Calculated properties

## MgCdP2S6 [C2]
DFT (r2SCAN) results
electronic permittivity by r2SCAN: 5.23

## Sn4Be5Cu4Li6SiS20 [I-4]
r²SCANh results
volume: 19 Å³ per atom

## ZnSr2Si [P2_1/m]
DFT (r2SCAN) results
formation energy: -0.4 eV per atom

## ULa7Tl16Cl40 [Cm]
r²SCAN+rVV10 results
formation energy: -2.0 eV per atom

## Bi2OS2 [P4/nmm]
r²SCAN+D4 results
formation energy: -0.8 eV per atom

## Cu5Sb2 [Ibam]
DFT (r2SCAN) results
volume: 15 Å³ per atom

## YRh2 [P63/mmc], (10-12) surface
DFT (r2SCAN) results
surface energy: 1.8 J/m²

## ilmenite KSbO3
r²SCAN+rVV10 results
density: 4.57 g/cm³
energy above competing phases: 12 meV/atom
cohesive energy: 4.29 eV/atom

## Ga2Ni7O10(011) surface [P1]
r²SCAN+U results
surface energy: 1.5 J/m²

## BaTeSe [Cc]
r²SCAN+rVV10 results
volume: 37 Å³ per atom

## PaAlBr4Cl4 [I-4]
hybrid DFT (HSE06) results
theoretical band gap: 3.5 eV

## Li2PtSn [F-43m]
DFT (r2SCAN) results
shear modulus: 33 GPa
Young's modulus: 87 GPa

## Ta9As2S6 [P-62m]
DFT (r2SCAN) results
shear modulus: 67 GPa
Young's modulus: 169 GPa

## MoTeSe [C2/m]
r²SCAN+rVV10 results
formation energy: -0.5 eV per atom

## V3P2O8 [P2_1/c]
hybrid DFT (HSE06) results
largest atomic moment: 2.31 μB
magnetisation: 0.00 T
lead of parallel spins over the best other order: -39 meV per magnetic atom

## TlZr7Hf2C8Sb [R3m]
DFT (r2SCAN) results
formation energy: -0.9 eV per atom

## NbCu5Sm2Ba4O14(001) surface [P4/mbm]
DFT (r2SCAN) results
surface energy: 1.3 J/m²

## MnCo2Ge [Cmcm]
DFT (r2SCAN) results
formation energy: -0.2 eV per atom
observed: MnCo2Ge (Fm-3m): formation enthalpy -126.4 kJ/mol (powder, 298 K, high-temperature direct synthesis calorimetry)

## Ga2Ni3Mg4O10 [P-1], ion: Cu, by: interstitial, directions: 1
HSE06 (on a learned potential's structures, which DFT didn't relax again where its forces were small, with any size correction from that potential's own relaxations, and in HSE06's lattice) results
migration barrier for interstitial Cu along the easiest path, by HSE06: 5.14 eV

## BiNa3O4 [P2/c]
r²SCAN+rVV10 results
magnetic moment: 0.0 μB per atom

## Be2Y3P4N11 [P4bm]
PBE0 results
theoretical band gap: 4.2 eV

## Nb2O5 [C2/c]
DFT (r2SCAN) results
formation energy: -2.9 eV per atom
observed: Nb2O5 (phase not stated): formation enthalpy -1903.3 kJ/mol

## K2PtSiTe4 [I4/mcm]
hybrid DFT (HSE06) results
theoretical least direct gap: 2.11 eV
theoretical band gap with spin-orbit coupling: 1.82 eV

## Ta6In3C4 [R3m]
DFT (r2SCAN) results
shear modulus: 113 GPa
Young's modulus: 283 GPa